Simulation summary

Calculations on Ge5Si (P-3m1) with GGA-PBEsol yield a cell volume per atom of 22.3 Å^3/atom. With HSE, we obtain for Nb6Cr (No. 12) (+1% [100] uniaxial strain) a cell volume per atom of 17.0 Å^3/atom. Experiment gives LaSCl (Pbcm) a volume of 28.01 Å³/atom (diffraction). With SevenNet-l3i5 (machine-learned potential), we obtain for LaSCl (No. 62) a cell volume per atom of 24.2 Å^3/atom. With HSE, we obtain for ScAl2CNO (No. 166) (-1.5% [11-20] uniaxial strain) a cell volume per atom of 11.0 Å^3/atom. With rVV10+U, we obtain for Pb2ZnO2Br2 (No. 12) a cell volume per atom of 22.2 Å^3/atom. With PET-OMat-S (machine-learned potential), we obtain for CaAl4As4Se (No. 160) a cell volume per atom of 25.5 Å^3/atom. With r2SCAN-L, we obtain for CaAg2Ge (No. 166) a cell volume per atom of 21.6 Å^3/atom. With PET-MAD-S 1.6 (machine-learned potential), we obtain for Cu2ZnGeTe4 (No. 121) a cell volume per atom of 27.3 Å^3/atom. With r²SCAN, we obtain for Sc6Bi3SbTe2 (No. 5) a cell volume per atom of 26.3 Å^3/atom. With LAK, we obtain for Sr2TlTaO6 (No. 225) a cell volume per atom of 14.7 Å^3/atom. Calculations on SnSi5 (I-4m2) with LDA yield a cell volume per atom of 21.7 Å^3/atom. Calculations on ordered Zr1.5Ti0.5BiP (No. 156) with SG4 yield a cell volume per atom of 20.5 Å^3/atom.